Computed values

r²SCAN run on Ir3ZnAl2 (space group P4/mmm) finished: electric field gradient (EFG) Vzz at zinc nuclei = 0.41 ×10²¹ V/m², asymmetry parameter η of the Zn EFG tensor = 0.00, Zn quadrupolar coupling magnitude = 1.20 MHz, highest ν_NQR(Zn) = 0.359 MHz, electric field gradient (EFG) Vzz at aluminum nuclei = 0.01 ×10²¹ V/m²
r²SCAN run on monoclinic magnesium gallate (space group Cm) finished: mean Bader effective charge QB of Mg = 1.75 e, mean Bader effective charge QB of Ga = 1.97 e, mean Bader effective charge QB of O = -1.42 e
r²SCAN run on triclinic lithium yttrium molybdate (space group P-1) finished: V/N = 13.0 Å³/atom; vs experiment: volume = 13.00 Å³/atom (diffraction)
r²SCAN run on Ag2CdSiSe2S2 (space group C2) finished: mean Bader effective charge QB of Ag = 0.39 e, mean Bader effective charge QB of Cd = 0.91 e, mean Bader effective charge QB of Si = 2.44 e, mean Bader effective charge QB of Se = -0.94 e, mean Bader effective charge QB of S = -1.13 e
r²SCAN run on orthorhombic Hf5Ir2In4 (space group Pbam) finished: bare plasma frequency ωpl = 2.91 eV, √⟨v_F²⟩ = 5.37 ×10⁵ m/s, product of resistivity and mean free path = 32.9 ×10⁻¹⁶ Ω m², min. plasma freq. = 1.28 eV, highest plasma frequency ωp in any direction = 4.53 eV, product of bulk resistivity and mean free path (ρ0λ) along the optimal axis = 14.4 ×10⁻¹⁶ Ω m²
r²SCAN run on CaSnB2S6 (space group R-3) finished: ∂Eg/∂p = 20.4 meV/GPa, calculated band gap volume deformation potential = -1.08 eV, calculated logarithmic volume derivative of the minimum direct bandgap = -2.37 eV, bulk modulus B = 53.0 GPa
r2SCAN+U run on trigonal AlCrAsO6 (space group P-31c) finished: unscreened Drude plasma energy = 1.66 eV, lowest principal unscreened plasma frequency = 1.20 eV, ħω of the lowest plasmon = 1.55 eV, spectral width of the transmission window above the plasmon = 2.38 eV, opaque-surface solar absorptance α_sol = 80 %, T_lum (film thickness 10 nm) = 90 %
r2SCAN+rVV10 run on triclinic C22H28I4N4O2PtS2 (space group P-1) finished: hole effective mass along a direction 11° from [110] = 0.74 m₀, hole effective mass along a direction 5° from [1−10] = 4.9 m₀